First-principles data

NaMgBi [F$\bar{4}$3m, no. 216]
functional: r2SCAN0
calculated smallest direct gap: 1.491 eV

Hf$_{2}$SnS$_{4}$Se$_{2}$ [Cm, no. 8]
functional: HSE06+D3(BJ)
calculated smallest direct gap: 1.403 eV
reciprocal of the direction-averaged inverse hole effective mass: 0.529 m_0
Voigt–Reuss–Hill shear modulus: 25.94 GPa
Hill-averaged Young's modulus: 64.38 GPa
Poisson's ratio (Voigt–Reuss–Hill average): 0.241

GeSi$_{5}$ [P3m1, no. 156]
functional: DFT (PBEsol)
calculated smallest direct gap: 1.373 eV

RbIn$_{2}$TlSe$_{4}$ [P$\bar{6}$m2, no. 187], -2% biaxial strain in the (10-10) plane
functional: HSE06 hybrid DFT
calculated smallest direct gap: 1.646 eV

aluminum orthoniobate [F$\bar{4}$3m, no. 216], on the lattice of GaNbO4
functional: DSH
calculated smallest direct gap: 9.345 eV

ordered Hg$_{0.25}$Cd$_{0.5}$Zn$_{0.25}$Te [I$\bar{4}$, no. 82]
functional: DFT-LDA
calculated smallest direct gap: 0.373 eV

Na2CdCl4 [Cmmm]
functional: DFT (PBEsol)
calculated smallest direct gap: 3.918 eV

Sr$_{3}$La$_{2}$O$_{5}$Te [P4/mmm, no. 123]
functional: evGW0@PBEsol
calculated smallest direct gap: 2.235 eV
median optical transition energy E$_{med}$: 7.285 eV

Ag$_{2}$PbBr$_{4}$ [C2/m, no. 12], -0.75% biaxial strain in the (010) plane
functional: r2SCAN meta-GGA
remark: doubtful: it relaxed to a cell whose proportions differ from the given one's by over 8%
calculated smallest direct gap: 2.990 eV

AuIrSe$_{2}$ [R$\bar{3}$m, no. 166]
functional: r2SCAN meta-GGA
calculated smallest direct gap: 1.357 eV

CsRb$_{2}$InBr$_{3}$Cl [Pm, no. 6], +1.6% biaxial strain in the (001) plane, other dimensions held
functional: DFT-LDA
calculated smallest direct gap: 3.168 eV

GaNbO4 [F-43m]
functional: DD-RSH-CAM
calculated smallest direct gap: 9.342 eV

Mg$_{3}$Zn$_{3}$S$_{2}$Te$_{4}$ [P3m1, no. 156], on the lattice of Cd3Zn3S2Te4
functional: DFT (PBEsol)
calculated smallest direct gap: 0.515 eV

SnGeSi$_{4}$ [P3m1, no. 156]
functional: GW (G₀W₀@r2SCAN)
calculated smallest direct gap: 1.014 eV

ordered Cs$_{1.5}$Na$_{1.5}$P [R$\bar{3}$m, no. 166]
functional: BLYP
calculated smallest direct gap: 0.462 eV

AlBNP [Pmc2$_{1}$, no. 26], -1.5% biaxial strain in the (100) plane
functional: DFT (PBEsol)
calculated smallest direct gap: 0.771 eV

ordered MgS$_{0.5}$Te$_{0.5}$ [P3m1, no. 156]
functional: PBEsol0+SOC
calculated smallest direct gap: 2.598 eV

CsTlIn$_{2}$I$_{4}$ [P2/m, no. 10], +1% uniaxial strain along [010], other dimensions held
functional: HSE06 hybrid DFT
calculated smallest direct gap: 2.784 eV

ordered Mg$_{0.25}$Cd$_{0.75}$S$_{0.5}$Se$_{0.5}$ [R3m, no. 160], +1% biaxial strain in the (0001) plane
functional: DSH
calculated smallest direct gap: 1.599 eV

GaAlBP$_{3}$ [P3m1, no. 156], -0.75% biaxial strain in the (0001) plane
functional: DFT (PBEsol)
calculated smallest direct gap: 1.125 eV

Mg5CdO6 [P-3m1]
functional: DD-r2SCANH
calculated smallest direct gap: 5.634 eV

BaBi$_{2}$Se$_{4}$ [R$\bar{3}$m, no. 166], on the lattice of BaBi2S4
functional: HSE12
calculated smallest direct gap: 1.212 eV

AlBN$_{2}$ [Pc, no. 7]
functional: DFT-LDA
calculated smallest direct gap: 3.069 eV

LaBiO4 [C2/c]
functional: HSE06 hybrid DFT
calculated smallest direct gap: 2.468 eV

rutile GeO2 [P42/mnm], -2.25% biaxial strain in the (110) plane
functional: DFT (PBEsol)
calculated smallest direct gap: 2.132 eV
experimental value: unstrained GeO2 (rutile, P42/mnm): band gap = 4.68 eV (10 K, optical absorption)

C$_{3}$Si [Pmma, no. 51]
functional: HSE06 hybrid DFT
calculated smallest direct gap: 1.665 eV

CaSnF6 [P312], at 16 GPa
functional: DD-RSH-CAM
calculated smallest direct gap: 12.51 eV

Mg$_{2}$Bi$_{2}$O$_{7}$ [C2/m, no. 12], on the lattice of Mg2V2O7
functional: HSEsol
calculated smallest direct gap: 2.250 eV

ScBiO4 [C2/c]
functional: evGW@r2SCAN
calculated smallest direct gap: 2.943 eV

tetrabromostannane [P$\bar{4}$3m, no. 215]
functional: HSE06+D3
calculated smallest direct gap: 3.718 eV

anatase titanium(IV) oxide [I4$_{1}$/amd, no. 141]
functional: DD-r2SCANH
calculated smallest direct gap: 4.293 eV
experimental value: smallest direct gap = 3.5 eV (anatase)

Zn$_{2}$OS [I$\bar{4}$2d, no. 122], -2.4% biaxial strain in the (100) plane
functional: BEEF-vdW
calculated smallest direct gap: 1.230 eV